Calculated properties

Within hybrid DFT (HSE06), lonsdaleite Si (+0.8% uniaxial strain parallel to [0001]) is found to have a computed E$_g$ of 1.04 eV. Measurements on unstrained Si (4H, P63/mmc) find an optical gap of 1.2 eV (single crystal).
RuNiAl2 (P4mm) was studied in TPSS, where its density of states within about 0.4 eV of the Fermi energy equals 0.447 states/eV per atom.
Within rSCAN, ordered GaTe$_{0.5}$Se$_{0.5}$ (R3m, no. 160) is found to have a directional harmonic mean hole mass ⟨1/m$_h$*⟩⁻¹ of 0.296 m_0.
sulvanite-type Cu$_3$VTe$_4$ was studied in PBEsol+U (remark: without LO-TO splitting), where its ω$_{max}$(Γ) equals 295 cm⁻¹.
Ir$_2$NiSi$_6$ (Immm, no. 71) was studied in SCAN, where its density of states within about 0.2 eV of the Fermi energy equals 0.244 states/eV per atom.
Co$_2$ZrSi$_6$ (P-3m1, no. 164) was studied in PET-OMat-S (machine-learned potential), where its atomic volume equals 14.8 Å^3/atom.
Within PET-OMat-S (machine-learned potential), Co$_2$PtSi$_6$ (P-3m1, no. 164) is found to have a minimum optical phonon frequency ω$_{min}$ at the Γ point (imaginary modes negative) of 71.27 cm⁻¹.
TaWN$_2$ (P3m1, no. 156) (+2% uniaxial strain parallel to [0001]) was studied in WC, where its density of states within about 0.2 eV of the Fermi energy equals 0.806 states/eV per atom and its average electron speed at the Fermi level equals 2.538 10⁵ m/s.
wurtzite GaP (P63mc) (-2.4% uniaxial strain along [0001]) was studied in GW (G₀W₀@PBE), where its computed minimum direct energy gap equals 1.752 eV. Experiment gives GaP (P63mc) a band gap of 2.19 eV (nanostructure, film, 10 K, photoluminescence excitation).
Within DFT-PBE, LaSc$_2$N$_3$ (P-3m1, no. 164) is found to have a ρ$_{calc}$ of 5.478 g/cm3, a mean distance to the closest neighbouring atom of 2.359 Å, a unit cell dimension a of 3.365 Å, a c-axis lattice parameter of 8.370 Å and a mean distance d$_{avg}$ of the 6 nearest atoms from the La site of 2.541 Å.
Fe$_8$Co$_7$Ni (P4/mmm, no. 123) (-1% (001) biaxial strain) was studied in DFT-PBE, where its atomic volume equals 11.4 Å^3/atom.
Within rev-vdW-DF2, PbVCSn (P3m1, no. 156) (at the lattice parameters of PbSiCSn) is found to have a computed E$_g$ of 0.00 eV.